Formula; Symmetry; Theory; Remark; Result; expt.
Pr2Te4O11; C2/c; revPBE; -; "unit-cell parameter a 13.030 angstrom; unit cell dimension b 5.384 angstrom; cell length c 17.337 angstrom; beta 102.15 degrees"; -
half-Heusler TiPtSn; F-43m; r2SCAN+rVV10; -; unit-cell parameter a 6.169 angstrom; a = 6.16 Å (diffraction)
BaCuSeF; P4/nmm, no. 129; optB86b-vdW; -; "unit-cell parameter a 4.220 angstrom; cell length c 9.058 angstrom"; a = 4.239, c = 9.122 Å
Cs4Ge(P2Se6)2; Pca21, no. 29; HSE; it relaxed far from the starting structure; "unit-cell parameter a 15.272 angstrom; unit cell dimension b 7.841 angstrom; cell length c 25.235 angstrom"; a = 14.327, b = 7.62, c = 24.63 Å (293 K, diffraction, on the paper's own axes)
trinickel boride (Ni3B); Pnma, no. 62; revPBE; -; "unit-cell parameter a 5.215 angstrom; unit cell dimension b 6.680 angstrom; cell length c 4.421 angstrom"; a = 5.222, b = 6.617, c = 4.392 Å (293 K, diffraction, on the paper's own axes)
hexagonal vanadium diboride; -; r2SCAN+D4; -; "unit-cell parameter a 2.977 angstrom; cell length c 2.996 angstrom"; a = 3, c = 3.05 Å (AlB2 type, approximate)
potassium trihydrogen selenite (KH3Se2O6); Pbcn, no. 60; rev-vdW-DF2; -; "unit-cell parameter a 16.004 angstrom; unit cell dimension b 6.204 angstrom; cell length c 6.322 angstrom"; -
strontium tetraborate (SrB4O7); Pmn21, no. 31; r2SCAN+D4; -; "unit-cell parameter a 10.689 angstrom; unit cell dimension b 4.418 angstrom; cell length c 4.228 angstrom"; a = 10.706, b = 4.431, c = 4.237 Å (diffraction, on the paper's own axes)